Computed values

Crystal; Symmetry; System; Method; Remark; Result; observed
Cu2Al2STe3; C2; -; PBEsol; doubtful; static dielectric constant 11.4; -
Ag1 Ge1 Li1 Te4 Zn1; I-4, no. 82; -; MS-PBEl; doubtful; effective mass of electrons 0.25 mₑ; -
Br2 Ca1 F4 Sb1 Tl1; C2, no. 5; -; PET-MAD-S 1.6 (machine-learned potential); -; lowest Γ-point phonon frequency excluding acoustic modes (imaginary reported as negative) -70.96 cm^-1; -
In1 N2 Sc1; I-42d, no. 122; -; PET-MAD-S 1.6+D3(BJ) (machine-learned potential); -; "elastic tensor component C44 76.18 GPa; polycrystalline Poisson's ratio ν (Hill average) 0.344; longitudinal wave velocity of the polycrystalline aggregate 6.234 km s⁻¹; aggregate shear-wave velocity V_S 3.040 km s⁻¹; θ_D from the mean sound velocity 412.6 K"; -
Ag1 Mg1 Sn1; P63/mmc, no. 194; -; PBEsol; -; V/N 20.9 A^3/atom; -
cubic spinel Zn2GeO4; Fd-3m, no. 227; -; MN15; -; V/N 10.3 A^3/atom; Zn2GeO4 (R-3): volume = 13.41 Å³/atom (diffraction)
B4 Mg1 Y1; P6/mmm, no. 191; SL with (m, n) = (2, 2); LDA; -; V/N 10.4 A^3/atom; -
Br1 Cs1 I1 K1; R3m, no. 160; -; SCAN+rVV10; -; V/N 44.9 A^3/atom; -